Calculated properties

| Crystal | Space group | System | Functional | Remark | Result | experimental value |
|---|---|---|---|---|---|---|
| Ti2RuNi2Si5 | I4mm | I4mm order with 56% unlike pairs | r2SCAN+rVV10 | - | DOS near E_F (about ±0.4 eV) 0.441 states/eV per atom; energy relative to the ordered P4/mmm structure 11.95 meV atom⁻¹ | - |
| Fe₂CoNiGe₈ | Immm | (010) biaxial strain, ε = +0.8% | AM05 | - | total magnetic moment per atom 0.10 μ_B/atom | - |
| V₇Rh | I4/mmm | (001) biaxial strain, ε = -2% | GGA-PBEsol | - | cell volume per atom 12.6 A^3/atom | - |
| ordered W₀.₇₅Mo₀.₂₅O₃ | I4mm | - | PET-OMAD-S (machine-learned potential) | - | cell volume per atom 13.9 A^3/atom | - |
| Nb₂MnFeIr₂Al₂ | P4̄m2 | - | DFT-LDA | - | elastic stiffness constant C13 197.8 GPa; elastic stiffness constant C33 356.4 GPa; elastic stiffness constant C44 113.8 GPa; largest single-site spin moment (m_max) 1.027 μB; magnetocrystalline anisotropy per atom (positive favours an easy axis over an easy plane) -0.028 meV atom⁻¹; magnetocrystalline anisotropy energy density (positive for an easy axis) -0.333 MJ/m³ | - |
| MnTiSb₂ | P3̄m1 | - | GGA-PBEsol | - | DOS near E_F (about ±0.2 eV) 0.821 states/eV per atom; avg. Fermi velocity v_F 2.987 10⁵ m/s; spin polarization near the Fermi level 5.29 %; VRH shear modulus G 46.36 GPa; Young's modulus E in the Hill approximation 116.8 GPa; elastic stiffness constant C11 115.3 GPa | - |
| Cu₂Bi₂ZrO₄Se₂ | I4/mmm | - | rev-vdW-DF2 | - | enthalpy of formation -1.50 eV atom⁻¹ | - |
| ScIn₂GaN₄ | Cmmm | - | HSE | doubtful | hole effective mass (harmonic mean over directions) 0.440 m_0 | - |
| VPt2S2Se4 | P-3m1 | spins alternating (10-10) planes | r2SCAN+D3(BJ) | - | cell volume per atom 19.9 A^3/atom | - |
| rhombohedral graphite (C) | - | [0001] axis strained uniaxially by -2% | r2SCAN+rVV10 | - | unit-cell parameter a 2.457 Å; unit-cell parameter c 9.825 Å; ρ 2.329 g/cm³; average nearest-neighbor distance 1.419 Å; shortest C nearest-neighbour distance 1.419 Å; longest C bond length in the first coordination shell 1.419 Å | unstrained C (graphite, rhombohedral (β), R-3m): a = 2.46, c = 10.1 Å; unstrained C (hexagonal, P63/mmc): density 2.26 g/cm³ (293 K) |
| CrSe | P6₃/mmc | - | MACE-MPA-0 (machine-learned potential) | - | cell volume per atom 19.1 A^3/atom | volume 17.97 Å³/atom (diffraction) |
| GdAgOTe | P4/nmm | - | GGA-PBEsol | - | computed band-gap energy 0.84 eV | - |
| Cs₂RhI₅ | P4/mmm | - | SevenNet-0 (machine-learned potential) | without LO-TO splitting | highest Γ-point phonon frequency 151 cm-1 | - |
| Bi2InGaC2O2 | P3m1 | - | GGA-PBEsol | - | lowest ω_opt(Γ) (< 0 if imaginary) 24.93 cm-1 | - |
| SrCaPd2CuGe3 | P1 | - | r²SCAN | - | unit-cell parameter a 6.128 Å; b 6.133 Å; unit-cell parameter c 8.857 Å; ρ 6.406 g/cm³; average nearest-neighbor distance 2.633 Å; shortest Cu nearest-neighbour distance 2.387 Å | - |
| Ti₂Co₃NiAl₁₀ | Amm2 | - | AM05 | - | DOS near E_F (about ±0.4 eV) 0.465 states/eV per atom | - |